First-principles data

Na2MnS2 (Ibam) / HSE06 (remark: not the ground state) / volume: 22.5 Å³/atom
Ga2InAu2 (#194), uniaxially strained by +2% along [0001] / r2SCAN / density of states within about 0.2 eV of the Fermi level: 0.304 states/eV per atom / energy relative to the unstrained cell: 2.984 meV/atom / uniaxial stress, positive in tension: 2.428 GPa
PbCoMgLi (#216) / PBEsol / bulk modulus: 76 GPa
GaHf4Se8 (#216) / HSE06 / density of states within about 0.4 eV of the Fermi level: 0.338 states/eV per atom
PbCsBr3 (#63), uniaxially strained by +1% along [100] / HSE06 / theoretical band gap: 3.62 eV
In3GaV4O16 (C2) / r2SCAN / formation energy: -2.27 eV/atom
HgSnBi2 (P42/mmc) / PBEsol / density of states within about 0.4 eV of the Fermi level: 0.518 states/eV per atom / highest zone-centre vibration of the computed cell: 91.05 cm⁻¹
Ir2Co4TaTi (#25) / PBEsol (remark: without LO-TO splitting) / highest zone-center phonon frequency: 287 cm-1
Ga4In2Te3S3 (#8) / rev-vdW-DF2 / volume: 27.1 Å³/atom
Cr2InGaO8 (#164) / r2SCAN (remark: without LO-TO splitting) / highest zone-center phonon frequency: 1027 cm-1
GaCoMnTi (#216), (001)-plane biaxial strain: -2.4%, cell clamped out of plane / r2SCAN (remark: doubtful) / net magnetic moment: 0.99 μB/atom
V2Mn4GeSi (P4/mmm), P4/mmm order with 33% unlike pairs / PBEsol / theoretical band gap: 0.00 eV
RbCrSe2 (R-3m) / LDA / volume: 23.2 Å³/atom
PbB2Te4 (#97) / MACE-MPA-0 (machine-learned potential) (remark: without LO-TO splitting) / highest zone-center phonon frequency: 585 cm-1
AlV3 (#123) / PET-OMAD-S (machine-learned potential) / formation energy: -0.10 eV/atom
P2TeS8 (#12) / AK13 / theoretical band gap: 1.50 eV
SiHF3 (P63), at 8 GPa / r²SCANh / theoretical band gap: 10.30 eV
Li5NBr2 (#71) / HSE06 / volume: 17.1 Å³/atom
Na2CsPO4 (#121), keeping the CsNa2VO4 lattice / optB88-vdW / theoretical smallest direct gap: 3.723 eV
MnLiK2H6 (#164) / HSE06 / mean electron effective mass: 0.97 m_e
RuAs4 (#20) / LDA (remark: doubtful: the gap is so narrow that the bands may be inverted) / hole mass (harmonic mean over directions): 0.442 m_e
rock-salt CoO, -1.6% isotropic strain within the (110) plane / SOGGA (remark: not the ground state) / volume: 9.0 Å³/atom; vs experiment: unstrained CoO (Fm-3m): volume = 9.68 Å³/atom (diffraction)
Ir3Fe (#139) / r²SCAN+rVV10 / formation energy: -0.09 eV/atom
ScAs3Se4Te2 (#8) / rev-vdW-DF2 / volume: 25.6 Å³/atom